| Compound | Space group | Case | Functional | Remark | Result | experiment |
|---|---|---|---|---|---|---|
| PbO | - | ultrathin sheet | DFT (PBEsol) | - | ⟨dNN⟩ 2.315 Å; vertical distance between the top and bottom atoms 2.387 Å; unit-cell parameter a 3.967 Å; mean distance d_avg of the 4 nearest atoms from the Pb site 2.315 Å | - |
| Ti3TaCo8 | R3m | - | DFT (PBEsol) | - | DOS near EF (about ±0.4 eV) 1.397 states/eV per atom; spin polarization near the Fermi level -3.83 % | - |
| MgTa2O6 | P42/mnm | +1.6% uniaxial strain along [001] | SevenNet-0 (machine-learned potential) | - | atomic volume 11.8 A^3/atom | unstrained MgTa2O6 (P42/mnm): volume 11.38 Å³/atom (diffraction) |
| R8 Si | R-3 | at 2.5 GPa | PET-OMAD-S (machine-learned potential) | - | frequency of the lowest Γ-point optical mode (negative values denote imaginary frequencies) 114.9 cm^-1 | - |
| Co3Pt | Pm-3m | - | SevenNet-l3i5 (machine-learned potential) | - | polycrystalline longitudinal sound velocity 5.172 km/s; transverse wave speed cT in a polycrystalline solid 2.808 km/s; Debye temperature from elastic constants 405.3 K | - |
| Lu2Si2O7 | C2/m | +1% biaxial strain in the (001) plane | SevenNet-l3i5 (machine-learned potential) | - | atomic volume 12.8 A^3/atom | unstrained Lu2Si2O7 (C2/m): volume 12.51 Å³/atom (293 K, diffraction) |
| MnS2 | Pnnm | - | DFT (r2SCAN) | not the ground state | maximum atom-resolved spin moment 1.123 μ_B | MnS2 (pyrite, Pa-3): ordered moment 5 μB (for Mn) |
| DyTaO4 | P2/c | +2% biaxial strain in the (010) plane, other dimensions held | DFT (PBEsol) | - | maximum atom-resolved spin moment 4.840 μ_B; elastic strain energy 11.77 meV per atom; mean biaxial stress (tension positive) 7.833 GPa | - |